{"formula": "Mg2CuGaSe4", "sg": "I-4", "xc": "MACE-MPA-0+D3(BJ) (machine-learned potential)", "remark": "without LO-TO splitting", "maximum zone-center phonon frequency (no LO-TO splitting) [1/cm]": 285}
{"formula": "Mo6 Ta1", "sg": "Fmmm, no. 69", "xc": "EAM (force field)", "remark": "without LO-TO splitting", "maximum zone-center phonon frequency (no LO-TO splitting) [1/cm]": 281}
{"formula": "Cd2 Hg3 S2 Te3", "sg": "Cm, no. 8", "xc": "Stillinger-Weber (force field)", "remark": "without LO-TO splitting", "maximum zone-center phonon frequency (no LO-TO splitting) [1/cm]": 344}
{"formula": "C12H30I4N2", "sg": "C2/m, no. 12", "xc": "r²SCAN", "remark": "without LO-TO splitting", "maximum zone-center phonon frequency (no LO-TO splitting) [1/cm]": 3177, "measured": "highest zone-centre phonon = 3011 cm⁻¹ (ATR infrared)"}